r²SCAN run on La1 Pt5 Sb1 in R-3m finished: mean atomic volume = 18.8 Å3/atom
HSE06+D3 run on TiNBr (titanium nitride bromide) in Pca2_1 finished: mean atomic volume = 22.1 Å3/atom; vs expt.: TiNBr (Pmmn): volume = 18.26 Å³/atom (diffraction)
r²SCAN run on As2 Hf1 Lu1 in P-4m2, non-spin-polarized finished: mean atomic volume = 28.7 Å3/atom
r²SCAN run on As1 La1 Ni1 in P-6m2 finished: mean atomic volume = 20.6 Å3/atom
r²SCAN run on F4 Ga1 Rb1 in I4_1/a finished: mean atomic volume = 17.5 Å3/atom
r²SCAN run on Ba4 P4 Ti1 in P-43n finished: mean atomic volume = 32.2 Å3/atom; vs expt.: volume = 31.70 Å³/atom (diffraction)
r²SCAN run on Al2 Ba1 F5 N1 in Immm finished: mean atomic volume = 13.3 Å3/atom
r²SCAN run on Li2SiF6 (lithium hexafluorosilicate) in P2_12_12 finished: mean atomic volume = 9.6 Å3/atom
r²SCAN run on Pb3Tm4O9 in R3 finished: mean atomic volume = 15.6 Å3/atom
r²SCAN run on RbFeBrCl2 in I4/mcm finished: mean atomic volume = 26.0 Å3/atom
r2SCAN+rVV10 run on H6 Li1 Mn2 Re1 in Fm-3m finished: mean atomic volume = 7.9 Å3/atom
r2SCAN+U run on Fe1 Li3 O4 in C2/c finished: mean atomic volume = 8.2 Å3/atom
r2SCANh run on K2MgH4 in I4/mmm finished: mean atomic volume = 15.5 Å3/atom; vs expt.: volume = 15.82 Å³/atom (diffraction)
GGA-PBE run on Be8 Ni9 Tm2 in R-3m finished: mean atomic volume = 11.2 Å3/atom
r2SCAN+rVV10 run on As1 Ca4 O1 Sb1 in P4/nmm finished: mean atomic volume = 23.9 Å3/atom
HSE run on Nb1 O6 Tl1 W1 in Ima2 finished: mean atomic volume = 15.6 Å3/atom
r²SCAN run on TaPdB in Cmcm finished: mean atomic volume = 12.4 Å3/atom
r²SCAN run on Cu1 Na1 Se4 Y2 in R3m finished: mean atomic volume = 24.3 Å3/atom
r2SCAN+rVV10 run on Ge4AsTe5 in C2/m finished: mean atomic volume = 27.3 Å3/atom
r2SCAN+rVV10 run on Mn2 Rb1 Sc1 Te4 in Fmm2 finished: mean atomic volume = 45.0 Å3/atom
r²SCAN run on Ba1 Pt3 Se4 in Pm-3n, non-spin-polarized finished: mean atomic volume = 22.6 Å3/atom
GGA-PBE run on Au3 Gd2 Mg1 in P-3m1 finished: mean atomic volume = 22.6 Å3/atom
r²SCAN run on Al1 Si2 Y2 in Immm finished: mean atomic volume = 20.4 Å3/atom; vs expt.: volume = 20.17 Å³/atom (diffraction)
GGA-PBE run on HfF4 (hafnium tetrafluoride) in I4/mmm finished: mean atomic volume = 14.5 Å3/atom; vs expt.: HfF4 (C2/c): volume = 11.89 Å³/atom (diffraction)